Computed values

Within PBE+D3(BJ), monoclinic zirconium(IV) chloride (ZrCl4) [P2/c] (-2.4% biaxial strain in the (001) plane) (remark: without LO-TO splitting) is found to have a top zone-centre optical mode of 397 cm-1.

Within GFN1-xTB (tight binding), orthorhombic Al-W compound AlW7 [Cmmm] (remark: without LO-TO splitting) is found to have a top zone-centre optical mode of 279 cm-1.

trigonal lanthanum lutetium oxide (LaLuO3) [P3m1] (-2.4% biaxial strain in the (0001) plane) was studied in SevenNet-0 (machine-learned potential) (remark: without LO-TO splitting), where its top zone-centre optical mode equals 519 cm-1.

Within SevenNet-l3i5 (machine-learned potential), RuPt2Ni3Si6 [P4mm] (remark: doubtful: it relaxed to a cell whose proportions differ from the given one's by over 8%; without LO-TO splitting) is found to have a top zone-centre optical mode of 436 cm-1.

Within PET-OMAD-S+D3(BJ) (machine-learned potential), trigonal GaAl2NP2 [P3m1] (remark: without LO-TO splitting) is found to have a top zone-centre optical mode of 687 cm-1.

Within PET-OMat-S (machine-learned potential), tetragonal Mn-Pd-Ni compound MnPdNi6 [P4/mmm] (remark: without LO-TO splitting) is found to have a top zone-centre optical mode of 276 cm-1.

Within GFN1-xTB (tight binding), gamma-cuprous bromide (+1% biaxial strain in the (001) plane) (remark: without LO-TO splitting) is found to have a top zone-centre optical mode of 168 cm-1. In experiments on unstrained CuBr (F-43m), the highest zone-centre phonon is 135 cm⁻¹ (77 K, inelastic neutron scattering).

Within SevenNet-l3i5 (machine-learned potential), hexagonal perovskite rubidium nickel chloride (-2.25% biaxial strain in the (0001) plane, other dimensions held) (remark: without LO-TO splitting) is found to have a top zone-centre optical mode of 288 cm-1.

Within PET-OMAD-S (machine-learned potential), orthorhombic Ti-Ta-Re compound TiTaRe2 [Pmmm] (remark: without LO-TO splitting) is found to have a top zone-centre optical mode of 315 cm-1.

Within PET-OMat-S (machine-learned potential), a 2D sheet of indium monotelluride (InTe) (remark: without LO-TO splitting) is found to have a top zone-centre optical mode of 193 cm-1.

rhombohedral strontium yttrium tin oxide (SrY2SnO6) [R32] was studied in GGA-PBE (remark: without LO-TO splitting), where its top zone-centre optical mode equals 644 cm-1.

Within r²SCAN, otavite (CdCO3) [R-3c] (remark: without LO-TO splitting) is found to have a top zone-centre optical mode of 1404 cm-1. In experiments on it, the highest zone-centre phonon is 1393 cm⁻¹ (powder, Raman at ambient conditions).

rhombohedral GeSi3 [R3m] (+2.4% biaxial strain in the (0001) plane) was studied in MACE-MPA-0 (machine-learned potential) (remark: without LO-TO splitting), where its top zone-centre optical mode equals 389 cm-1. When Si0.75Ge0.25 (diamond-type random alloy, Fd-3m) is measured, the highest zone-centre phonon is 502 cm⁻¹ (film, 300 K, Raman scattering).

Within GGA-PBEsol, AuAgPb2 [Fm-3m] (remark: without LO-TO splitting) is found to have a top zone-centre optical mode of 74 cm-1.

Within SevenNet-0 (machine-learned potential), tetragonal Ir-Co-Al compound IrCo2Al [P4/mmm] (remark: doubtful: it relaxed to a cell whose proportions differ from the given one's by over 8%; without LO-TO splitting) is found to have a top zone-centre optical mode of 358 cm-1.

TiPtSi [Pnma] (-1% biaxial strain in the (010) plane) was studied in PET-MAD-S 1.6 (machine-learned potential) (remark: without LO-TO splitting), where its top zone-centre optical mode equals 442 cm-1.

Within PET-MAD-S 1.6+D3(BJ) (machine-learned potential), LiNbO3-type lithium tantalate (remark: without LO-TO splitting) is found to have a top zone-centre optical mode of 913 cm-1.

Within GGA-PBE, zinc-blende iron mononitride (+1.2% biaxial strain in the (001) plane) (remark: without LO-TO splitting) is found to have a top zone-centre optical mode of 619 cm-1.

trigonal tin silicide (SnSi5) [P3m1] was studied in SevenNet-l3i5 (machine-learned potential) (remark: without LO-TO splitting), where its top zone-centre optical mode equals 422 cm-1.

Within GGA-PBE, β-tin(IV) nitride (remark: without LO-TO splitting) is found to have a top zone-centre optical mode of 729 cm-1.

Within PET-OMAD-S (machine-learned potential), hexagonal lanthanum platinum zinc germanide (La2PtZnGe2) [P-6m2] (remark: without LO-TO splitting) is found to have a top zone-centre optical mode of 216 cm-1.

Within GGA-PBEsol, Sc5GaN6 [P4/mmm] (on the lattice of Sc5InN6) (remark: without LO-TO splitting) is found to have a top zone-centre optical mode of 633 cm-1.

tetragonal magnesium dichloride (MgCl2) [P4_2/mnm] was studied in PBEsol+D3(BJ)-ATM (remark: without LO-TO splitting), where its top zone-centre optical mode equals 322 cm-1.

Within GGA-PBEsol, cubic Ca3AsSb [Pm-3m] (+2.4% uniaxial strain along [110]) (remark: without LO-TO splitting) is found to have a top zone-centre optical mode of 317 cm-1.